ZrAuGe2 (space group C2/m)
functional: DFT-r2SCAN
lattice constant a: 5.534 Å
b-axis length: 5.535 Å
c lattice constant: 9.859 Å

delafossite CuYO₂ (space group No. 166), substitutional gallium on the copper site (Ga_{Cu}), 1 out of 13
functional: DFT-HSE06
lattice constant a: 3.533 Å
c lattice constant: 17.06 Å
⟨d_NN⟩ (dopant site, 2-fold coordination): 1.932 Å
volumetric strain based on volume per atom: 0.150 %

AuNb₈(110) slab (space group No. 139), 13.7 Å thick layer
functional: r²SCAN+SOC
remark: doubtful: it includes the strain energy of another functional's geometry
surface energy σ: 2.6 J/m²

A15 Mo3Al (space group Pm-3n), Zr substituting for Al, 1 in 8
functional: DFT-r2SCAN
lattice constant a: 4.979 Å
⟨d_NN⟩ (dopant site, 12-fold coordination): 2.840 Å
volumetric strain based on volume per atom: 1.801 %

ZnRu₂La₂ (space group No. 12), neutral interstitial zinc (Znᵢ), pure-element reservoirs, 30-atom supercell
functional: DFT-HSE06
remark: doubtful: it includes the strain energy of another functional's geometry
E_form: 1.2 eV

Al₃TiN₄(100) slab (space group No. 139), 8.2 Å thick layer
functional: HSE03
calculated band gap: 0.0 eV

LiNbO2 (space group P63/mmc), Na substituting for Nb, 1 in 8
functional: DFT-PBEsol
energy of substitution: 3.5 eV

MoTa₄(100) slab (space group No. 87), 7.3 Å thick layer
functional: DFT-r2SCAN
N(E) within ~0.2 eV of E_F: 0.921 states/eV per atom

PbSrSe₂(110) slab (space group No. 123), 9.2 Å thick layer
functional: BLYP
VBM depth below vacuum: 3.9 eV

BiCuBaSe₃ (space group No. 11)
functional: DFT-HSE06
shortest interatomic distance d_min: 2.495 Å

CaSrBa₂Se₄ (space group No. 10), substitutional sulfur on the selenium site (S_{Se}) (next to 3 Ba, 2 Ca and 1 Sr), 1 out of 24
functional: DFT-PBEsol
energy of substitution: -0.2 eV

Ag₂AuPt (space group No. 25), neutral vacant silver site (Va_{Ag}) (next to 6 Ag, 4 Au and 2 Pt), pure-element reservoirs, 32-atom supercell
functional: DFT-r2SCAN
E_form: 1.0 eV

Bi₂AgPtO₆ (space group No. 146), neutral interstitial boron atom (Bᵢ), pure-element reservoirs, 30-atom supercell
functional: MACE-MPA-0 (machine-learned potential)
E_form: -2.9 eV

AlInAsSb(100) slab (space group No. 31), 15.1 Å thick layer
functional: SG4
electron affinity: 3.8 eV

VZrHfS₆, atomically thin sheet
functional: PBEsol+DMFT
largest lasting magnetic moment of any d shell in the paramagnetic regime: 1.037 μ_B
largest instantaneous d-electron local moment: 1.866 μ_B

ordered MgS₀.₂₅Te₀.₇₅ (space group No. 25), neutral vacant sulfur site (Va_{S}), pure-element reservoirs, 32-atom supercell
functional: MACE-MPA-0 (machine-learned potential)
E_form: 4.3 eV

Sn3Si5C3Ge5 (space group Pm)
functional: r²SCAN+SOC
N(E) within ~0.4 eV of E_F: 0.072 states/eV per atom

TeO3 (space group R-3c), Ir substituting for Te, 1 in 8
functional: evGW0@r²SCAN
calculated largest E_g near the Fermi energy: 2.047 eV
calculated E_LUMO − E_HOMO: 2.047 eV
experiment: undoped TeO3 (VF3-type rhombohedral (phase I, beta-TeO3), R-3c): band gap = 3.25 eV (powder)

Ti₅Ge(100) slab (space group No. 65), 7.8 Å thick layer
functional: DFT (LDA)
N(E) within ~0.2 eV of E_F: 1.368 states/eV per atom

Ti₃C₂O(010) slab (space group No. 12), 13.6 Å thick layer
functional: r²SCAN+D3(BJ)-ATM
N(E) within ~0.2 eV of E_F: 0.394 states/eV per atom

PbAl2ZrO6 (space group P-3m1), (11-20) surface, 5.2 Å film
functional: DFT-r2SCAN
VBM depth below vacuum: 4.7 eV

Ga₉In₂Ag (space group No. 123), neutral vacant gallium site (Va_{Ga}) (site 2 of 4), 24-atom simulation cell
functional: DFT-r2SCAN
N(E) within ~0.4 eV of E_F: 0.377 states/eV per atom

GaN, (110) film, about 8 Å thick, with Sc for the outermost Ga
functional: HSEsol
absorptance of the freestanding film at 589 nm: 0.384 %
absorptance of the freestanding film at 193 nm: 17.41 %

Pt₃Rh(111) slab (space group No. 221), 4.5 Å thick layer
functional: DFT-r2SCAN
remark: doubtful
N(E) within ~0.2 eV of E_F: 2.032 states/eV per atom